Formula & Symmetry & Case & Functional & Calculated VBM–CBM gap [eV] & experiment \\
\hline
InBiO4 & P2/c & - & HSE06 & 1.3 & - \\
SrCo$_2$Al$_9$ & P6/mmm & - & GGA-PBEsol & 0.0 & band gap 0 eV (a metal, no gap) \\
BaMn$_2$Bi$_2$ & I4/mmm & under 0.5 GPa & GGA-PBEsol & 0.0 & - \\
In$_3$BP$_3$As & Cm & - & HSE06 & 0.7 & - \\
MgCd2Zn2Se5 & R3m & on the lattice of MgCd2Zn2S5 & r²SCAN0 & 3.3 & - \\
B$_3$N$_2$P & Imm2 & (100)-plane biaxial strain: -1% & HSE06 & 1.7 & - \\
V$_3$Te & Pm-3m & - & HSE06 & 0.0 & - \\
BaWS$_4$ & I4$_1$/a & - & evGW0@PBEsol & 3.0 & - \\